{"formula": "BiNaK₂", "sg": "P6₃/mmc", "xc": "HSEsol", "theoretical widest band gap in the vicinity of the Fermi level [eV]": 0.407, "theoretical energy gap between occupied and unoccupied states [eV]": 0.407}
{"formula": "K₂MgH₄Cr₂O₁₀", "sg": "P1̄", "case": "vanadium substituting for Cr, site fraction 1/6", "xc": "DD-r2SCANH", "remark": "doubtful", "theoretical widest band gap in the vicinity of the Fermi level [eV]": 4.810}
{"formula": "Mg3CdZn2S6", "sg": "R3m", "xc": "PBEsol", "remark": "doubtful: it relaxed to a cell whose proportions differ from the given one's by over 8%", "theoretical widest band gap in the vicinity of the Fermi level [eV]": 1.808, "theoretical energy gap between occupied and unoccupied states [eV]": 1.808}
{"formula": "AuCs₅As₂", "sg": "R3̄m", "xc": "HSE12", "theoretical widest band gap in the vicinity of the Fermi level [eV]": 1.521, "theoretical energy gap between occupied and unoccupied states [eV]": 1.521}
{"formula": "TaFeMg₂O₆", "sg": "R3", "xc": "HSE06", "remark": "not the ground state", "theoretical widest band gap in the vicinity of the Fermi level [eV]": 3.777, "theoretical energy gap between occupied and unoccupied states [eV]": 3.777, "maximum spin magnetic moment on a single atom [μ_B]": 4.121}
{"formula": "Sc₂YN₃", "sg": "Cmcm", "case": "As_N (next to 2 Sc and 3 Y), site fraction 1/18", "xc": "HSE06", "theoretical widest band gap in the vicinity of the Fermi level [eV]": 2.073, "theoretical energy gap between occupied and unoccupied states [eV]": 2.073}
{"formula": "BSiPN₄", "sg": "R3", "xc": "WC", "theoretical widest band gap in the vicinity of the Fermi level [eV]": 4.089, "theoretical energy gap between occupied and unoccupied states [eV]": 4.089}
{"formula": "Cd₄GeSe₆", "sg": "Cc", "xc": "HSE06", "theoretical widest band gap in the vicinity of the Fermi level [eV]": 1.688, "theoretical energy gap between occupied and unoccupied states [eV]": 1.688, "expt.": "band gap = 1.77 eV (single crystal, direct, photocurrent quantum yield spectra)"}
{"formula": "Pb8S4Se3Te", "sg": "P-1", "case": "neutral Se-on-S antisite (site 2 of 2), 32-atom cell", "xc": "HSE06", "theoretical widest band gap in the vicinity of the Fermi level [eV]": 0.834, "theoretical energy gap between occupied and unoccupied states [eV]": 0.834}
{"formula": "Al₂Ga₂PAs₃", "sg": "Amm2", "case": "Cd_Al (next to 2 As and 2 P), site fraction 1/8", "xc": "WC", "theoretical widest band gap in the vicinity of the Fermi level [eV]": 1.006, "theoretical energy gap between occupied and unoccupied states [eV]": 0.000}
{"formula": "NbTaAl₂O₈", "sg": "C2", "case": "Ta_Al× (site 1 of 2), 24 atoms per supercell", "xc": "DSH", "remark": "doubtful: the moment doesn't fit the electron count, so bands are partly filled on this k-mesh", "theoretical widest band gap in the vicinity of the Fermi level [eV]": 2.975, "theoretical energy gap between occupied and unoccupied states [eV]": 0.000, "M_tot per cell [μ_B]": 1, "maximum spin magnetic moment on a single atom [μ_B]": 0.817}
{"formula": "Th₃N₄", "sg": "R3̄m", "case": "V_Th× (4-fold site), 28 atoms per supercell", "xc": "PBEsol", "theoretical widest band gap in the vicinity of the Fermi level [eV]": 1.734, "theoretical energy gap between occupied and unoccupied states [eV]": 0.000, "expt.": "undoped Th3N4 (R-3m): band gap = 1.7 eV"}
{"formula": "IrNbBa₂O₆", "sg": "Fm3̄m", "case": "K_Ba, site fraction 1/8", "xc": "HSE06", "theoretical widest band gap in the vicinity of the Fermi level [eV]": 2.575, "theoretical energy gap between occupied and unoccupied states [eV]": 0.000, "maximum spin magnetic moment on a single atom [μ_B]": 0.159}
{"formula": "stannite-type ZnCu₂GeTe₄", "xc": "WC", "theoretical widest band gap in the vicinity of the Fermi level [eV]": 0.355, "theoretical energy gap between occupied and unoccupied states [eV]": 0.000}
{"formula": "WBa₂O₅", "sg": "Pnma", "case": "Se_O (site 3 of 4), site fraction 1/20", "xc": "HSE06", "theoretical widest band gap in the vicinity of the Fermi level [eV]": 2.894, "theoretical energy gap between occupied and unoccupied states [eV]": 2.894, "expt.": "undoped WBa2O5 (Pnma): band gap = 3.9 eV (powder, UV-vis diffuse reflectance)"}
{"formula": "ζ-Nb₂O₅", "case": "Y_Nb, site fraction 1/8", "xc": "LDA", "theoretical widest band gap in the vicinity of the Fermi level [eV]": 2.257, "theoretical energy gap between occupied and unoccupied states [eV]": 0.000, "expt.": "undoped Nb2O5 (amorphous): band gap = 3.4 eV"}